Calculated properties

PET-MAD-S 1.6 (machine-learned potential) run on La2SbTe [R3m] finished: elastic constant C44 = 31.40 GPa, Poisson's ratio (Hill average) = 0.297, longitudinal speed of sound in a polycrystal = 3.682 km/s, transverse speed of sound in a polycrystal = 1.978 km/s, elastic Debye temperature = 200.9 K
PET-MAD-S 1.6 (machine-learned potential) run on TlBa2NaI6 [R3] finished: elastic constant C44 = 4.44 GPa, Poisson's ratio (Hill average) = 0.417, longitudinal speed of sound in a polycrystal = 1.961 km/s, transverse speed of sound in a polycrystal = 0.738 km/s, elastic Debye temperature = 68.28 K
PBEsol run on Zn2CdSe2Te [P3m1] finished: elastic constant C44 = 16.98 GPa, Poisson's ratio (Hill average) = 0.333, longitudinal speed of sound in a polycrystal = 3.768 km/s, transverse speed of sound in a polycrystal = 1.888 km/s, elastic Debye temperature = 212.6 K
PET-OMat-S (machine-learned potential) run on V2YGe2 [I4/mmm] finished: elastic constant C44 = 83.26 GPa, Poisson's ratio (Hill average) = 0.310
PET-OMat-S (machine-learned potential) run on InY2N [P6_3/mmc] finished: elastic constant C44 = 45.94 GPa, Poisson's ratio (Hill average) = 0.240, longitudinal speed of sound in a polycrystal = 4.985 km/s, transverse speed of sound in a polycrystal = 2.915 km/s, elastic Debye temperature = 347.7 K
PET-OMat-S (machine-learned potential) run on In4P2AsSb [P3m1] finished: elastic constant C44 = 19.70 GPa, Poisson's ratio (Hill average) = 0.295, Vickers hardness (empirical estimate) = 3.373 GPa, longitudinal speed of sound in a polycrystal = 3.911 km/s, transverse speed of sound in a polycrystal = 2.108 km/s, elastic Debye temperature = 226.4 K
PET-OMAD-S (machine-learned potential) run on Al2Ag3Zn3 [P-62m] (remark: doubtful: the cell is unstable against strain in DFT) finished: elastic constant C44 = 14.55 GPa, Poisson's ratio (Hill average) = 0.411, longitudinal speed of sound in a polycrystal = 3.792 km/s, transverse speed of sound in a polycrystal = 1.472 km/s, elastic Debye temperature = 197.9 K
MACE-MPA-0 (machine-learned potential) run on SnMgPAs [R3m] finished: elastic constant C44 = 7.74 GPa, Poisson's ratio (Hill average) = 0.367, longitudinal speed of sound in a polycrystal = 4.131 km/s, transverse speed of sound in a polycrystal = 1.895 km/s, elastic Debye temperature = 212.1 K
PET-OMAD-S (machine-learned potential) run on CdNaCsSe2 [I-4m2] finished: elastic constant C44 = 8.71 GPa, Poisson's ratio (Hill average) = 0.259, longitudinal speed of sound in a polycrystal = 2.776 km/s, transverse speed of sound in a polycrystal = 1.584 km/s, elastic Debye temperature = 169.3 K
MACE-MPA-0 (machine-learned potential) run on BaLaAu2Sn2 [P-3m1] finished: elastic constant C44 = 22.81 GPa, Poisson's ratio (Hill average) = 0.277, longitudinal speed of sound in a polycrystal = 2.829 km/s, transverse speed of sound in a polycrystal = 1.570 km/s, elastic Debye temperature = 169.4 K
PET-OMAD-S (machine-learned potential) run on Ga3BP4 [P-4m2] finished: elastic constant C44 = 70.87 GPa, Poisson's ratio (Hill average) = 0.255, Vickers hardness (empirical estimate) = 8.603 GPa, longitudinal speed of sound in a polycrystal = 6.542 km/s, transverse speed of sound in a polycrystal = 3.754 km/s, elastic Debye temperature = 476.8 K
PET-OMAD-S (machine-learned potential) run on chalcopyrite GaAgSe2 finished: elastic constant C44 = 15.99 GPa, highest zone-centre vibration of the computed cell = 233.8 cm⁻¹, Poisson's ratio (Hill average) = 0.378, longitudinal speed of sound in a polycrystal = 3.664 km/s, transverse speed of sound in a polycrystal = 1.625 km/s, elastic Debye temperature = 188.5 K [experimental value: C44 = 21.2 GPa (inelastic neutron scattering), Debye temperature = 156 K (chalcopyrite)]
SevenNet-0 (machine-learned potential) run on YZn5Sb [P4/mmm] finished: elastic constant C44 = 3.65 GPa, Poisson's ratio (Hill average) = 0.417, longitudinal speed of sound in a polycrystal = 3.308 km/s, transverse speed of sound in a polycrystal = 1.245 km/s, elastic Debye temperature = 153.3 K
MACE-MPA-0 (machine-learned potential) run on Y2CuZnSb2O2 [P-4m2] finished: elastic constant C44 = 17.75 GPa, Poisson's ratio (Hill average) = 0.376, longitudinal speed of sound in a polycrystal = 4.113 km/s, transverse speed of sound in a polycrystal = 1.835 km/s, elastic Debye temperature = 228.7 K
r2SCAN run on ZrIrP [F-43m] finished: elastic constant C44 = 70.31 GPa, Poisson's ratio (Hill average) = 0.343, longitudinal speed of sound in a polycrystal = 5.262 km/s, transverse speed of sound in a polycrystal = 2.574 km/s, elastic Debye temperature = 327.6 K
SevenNet-0 (machine-learned potential) run on Nb2TaSi2C5 [P3m1] finished: elastic constant C44 = 41.14 GPa, Poisson's ratio (Hill average) = 0.372, longitudinal speed of sound in a polycrystal = 6.888 km/s, transverse speed of sound in a polycrystal = 3.113 km/s, elastic Debye temperature = 447.7 K
SevenNet-0 (machine-learned potential) run on Li2SiF6 [P-31m] finished: elastic constant C44 = 37.37 GPa, Poisson's ratio (Hill average) = 0.210, longitudinal speed of sound in a polycrystal = 5.991 km/s, transverse speed of sound in a polycrystal = 3.628 km/s, elastic Debye temperature = 565.2 K
MACE-MPA-0 (machine-learned potential) run on SnCaSc2O6 [R3] finished: elastic constant C44 = 68.15 GPa, Poisson's ratio (Hill average) = 0.296, longitudinal speed of sound in a polycrystal = 7.299 km/s, transverse speed of sound in a polycrystal = 3.930 km/s, elastic Debye temperature = 557.5 K
MACE-MPA-0 (machine-learned potential) run on Ni3Ag2As [R-3m] finished: elastic constant C44 = 46.02 GPa, Poisson's ratio (Hill average) = 0.333, longitudinal speed of sound in a polycrystal = 4.399 km/s, transverse speed of sound in a polycrystal = 2.201 km/s, elastic Debye temperature = 305.8 K
PET-OMat-S (machine-learned potential) run on InAlPd4Sc6 [I4/mmm] finished: elastic constant C44 = 49.36 GPa, Poisson's ratio (Hill average) = 0.332, longitudinal speed of sound in a polycrystal = 4.785 km/s, transverse speed of sound in a polycrystal = 2.398 km/s, elastic Debye temperature = 298.7 K
MACE-MPA-0 (machine-learned potential) run on Mg2Cu3Sb [R-3m] finished: elastic constant C44 = 31.90 GPa, Poisson's ratio (Hill average) = 0.318, longitudinal speed of sound in a polycrystal = 4.550 km/s, transverse speed of sound in a polycrystal = 2.351 km/s, elastic Debye temperature = 305.6 K
PET-OMAD-S (machine-learned potential) run on Ta6CN2 [P312] finished: elastic constant C44 = 154.3 GPa, Poisson's ratio (Hill average) = 0.283, longitudinal speed of sound in a polycrystal = 5.310 km/s, transverse speed of sound in a polycrystal = 2.920 km/s, elastic Debye temperature = 409.5 K
SevenNet-0 (machine-learned potential) run on Ag5W [R32] finished: elastic constant C44 = 29.46 GPa, Poisson's ratio (Hill average) = 0.380, longitudinal speed of sound in a polycrystal = 3.610 km/s, transverse speed of sound in a polycrystal = 1.588 km/s, elastic Debye temperature = 204.1 K
HSE06 run on OsNbP [F-43m] finished: elastic constant C44 = 105.4 GPa, Poisson's ratio (Hill average) = 0.336, longitudinal speed of sound in a polycrystal = 5.845 km/s, transverse speed of sound in a polycrystal = 2.908 km/s, elastic Debye temperature = 380.7 K